Simulation summary

With HSE06, we obtain for the (001) surface of Sc5SbTe4 (I4/m) (8.7 Å film) a work function of 3.15 eV.

Calculations on Ag substituting for Mg in Mg2PN3 (Cmc21) (1 in 16) with HSE06 yield a calculated width of the largest electronic gap close to E_F of 3.388 eV, a calculated HOMO-LUMO gap of 0.959 eV, a net μ_spin per cell of 1 μB and a maximum spin magnetic moment on a single atom of 0.294 μB. Experiment gives undoped Mg2PN3 (Cmc21) a band gap of 5.0 eV (powder, diffuse reflectance).

Calculations on a sheet of HfTaSe₂Te₂ (Cm) (2 layers thick) with optB86b-vdW (remark: doubtful) yield a work function of 4.61 eV.

With r²SCAN+SOC, we obtain for the (100) surface of InGa4P4Sb (Imm2) (4.0 Å film) (remark: doubtful: it includes the strain energy of another functional's geometry) a surface energy of 0.55 J/m2.

With vdW-DF2, we obtain for Fe substituting for Ge (4-fold site) in Ge3N4 (I41/amd) (1 in 12) a calculated HOMO-LUMO gap of 0.000 eV.

With r²SCAN+rVV10, we obtain for Co incorporated on the Ir sublattice in Zr₃Ir (C2) (substitution level 1/8) (remark: doubtful: it includes the strain energy of another functional's geometry) an energy of substitution of 1.91 eV.

With HSE06, we obtain for S incorporated on the C sublattice (site 2 of 4) in Zr₆NbMoC₈ (C2/m) (substitution level 1/24) (remark: doubtful: it includes the strain energy of another functional's geometry) an energy of substitution of -1.06 eV.

Calculations on Sn incorporated on the Al sublattice in NiZnAl₄ (Fddd) (substitution level 1/16) with HSE06 yield an average DOS within approximately ±0.4 eV of the Fermi level of 0.240 states/eV per atom.

With WC, we obtain for Na₄LiI₅(010) surface (Immm) (film thickness 12.7 Å) (remark: doubtful: it includes the strain energy of another functional's geometry) a surface energy of 0.13 J/m2.

Calculations on the (110) surface of In3Te (P4/mmm) (8.3 Å film) with r²SCAN+SOC yield a work function of 4.29 eV.

Calculations on RuBiAs (P2₁/c) with PBEsol yield an average DOS within approximately ±0.4 eV of the Fermi level of 0.647 states/eV per atom, a G_Hill of 40.08 GPa, a Hill Young's modulus E_H of 107.7 GPa, a Poisson's ratio (Voigt–Reuss–Hill average) of 0.343, a v_L (polycrystal) of 4.046 km/s and a transverse elastic wave velocity in the polycrystal of 1.977 km/s.

Calculations on Co2Pd3Mn4 (C2/m) with TM yield an average DOS within approximately ±0.4 eV of the Fermi level of 1.063 states/eV per atom, a spin polarization P close to the Fermi level of 21.52 % and a maximum spin magnetic moment on a single atom of 3.460 μB.

With r2SCAN, we obtain for S incorporated on the Te sublattice in Ti₅Te₄ (I4/m) (substitution level 1/12) an energy of substitution of -1.17 eV.

With v2-sregTM, we obtain for a (010) film of CaO₃ (roughly 9 Å in thickness, outermost O sites occupied by Se) an IP of 6.05 eV.

Calculations on a neutral Cu vacancy (next to 11 Cu and 1 Sb) in Cu₈Sb (I4/mmm) (27 atoms/cell) with r2SCAN yield an average outward breathing displacement of the defect's nearest neighbours of -0.025 Å and a maximum host-atom displacement of 0.232 Å.

With LDA, we obtain for Ga2Al5As7 (R3m) a calculated width of the largest electronic gap close to E_F of 1.044 eV and a calculated HOMO-LUMO gap of 1.044 eV.

Calculations on a neutral Pt vacancy (next to 4 Pd, 6 Pt and 2 Zn) in Pt₅Pd₂Zn (C2/m) (32 atoms/cell) with HSE06 yield an average DOS within approximately ±0.4 eV of the Fermi level of 0.711 states/eV per atom.

Calculations on MnZnF₄(010) surface (P2₁/c) (film thickness 9.6 Å) with SOGGA (remark: not the ground state) yield a magnetic moment of 0.83 μB/atom.

With r2SCAN, we obtain for SrCu2O2 (I41/amd) a cell length a of 5.459 Å and a c of 9.795 Å. When it is measured, a = 5.48, c = 9.82 Å.

With r²SCAN+rVV10, we obtain for a neutral Se vacancy in Bi₃Te₂Se (P3̄m1) (36 atoms/cell) a calculated HOMO-LUMO gap of 0.109 eV.

With r²SCAN+SOC, we obtain for V3Mo3Sb2 (R32) (remark: doubtful: it includes the strain energy of another functional's geometry) a ΔE_f of -0.15 eV atom⁻¹.

With r2SCAN, we obtain for Au₂AgZn₄(0001) surface (R3̄m) (film thickness 13.8 Å) (remark: doubtful) a work function of 4.18 eV.

With LDA, we obtain for PuPt(001) surface (Cmcm) (film thickness 17.0 Å) a magnetic moment of 2.67 μB/atom.

With PET-OMat-S (machine-learned potential), we obtain for a neutral Fe-on-Si antisite in Mn4Fe2GeSi (P-4m2) (32-atom cell, from the pure elements) a formation energy of 2.15 eV.